Simulation summary

TiWAlC in P-3m1 | r2SCAN | V/N: 13.4 Å3/atom
Hf2VIn in P4/mmm | PBEsol | compression modulus: 121 GPa
In3AlP3Sb in Pmm2, under biaxial strain of +2% in the (100) plane | PET-OMat-S+D3(BJ) (machine-learned potential) | V/N: 27.0 Å3/atom
ordered Mg0.5Zn0.5O in P4/mmm, uniaxially strained by -1% along [110] | evGW0@r2SCAN | calculated lowest direct band-gap energy E_dir: 5.330 eV; vs measured: Mg0.5Zn0.5O (alloy, P63mc): band gap 4.5 eV (film)
SrIr2O6 in P-31m | MACE-MPA-0 (machine-learned potential) (remark: without LO-TO splitting) | maximum zone-center phonon frequency (no LO-TO splitting): 568 cm-1
SrAsH in R3m | PET-OMat-S (machine-learned potential) | V/N: 22.6 Å3/atom
K2N2F in C2/m | LDA | V/N: 16.6 Å3/atom
ScPtNiIn in I-4m2 | MACE-MPA-0 (machine-learned potential) | frequency of the highest optical mode at Γ in the computed cell: 216.9 cm-1
ordered Sn0.125Ge0.125Si0.75 in Pmm2, shear strain of +4.5% between the [010] and [001] directions | SevenNet-0 (machine-learned potential) (remark: without LO-TO splitting) | maximum zone-center phonon frequency (no LO-TO splitting): 423 cm-1
Al4TiO8 in C2/m | SevenNet-0 (machine-learned potential) | Hill-averaged shear modulus GH: 81.98 GPa | Young's modulus (Voigt–Reuss–Hill average): 210.7 GPa | frequency of the highest optical mode at Γ in the computed cell: 808.2 cm-1 | ν (Hill average): 0.285 | vL (polycrystal): 8.887 km s⁻¹ | vt (polycrystal): 4.871 km s⁻¹
Hf2TaSe3Te3 in P3m1, under biaxial strain of -1.5% in the (0001) plane | r2SCAN+D3(BJ) | min. optical phonon freq. at Γ (imag. as negative): 18.06 cm-1
Ga2AlN3 in Imm2 | r2SCAN | calculated lowest direct band-gap energy E_dir: 2.936 eV; vs measured: Ga2AlN3 (alloy, P63mc): band gap 4.09 eV (film, photoluminescence peak)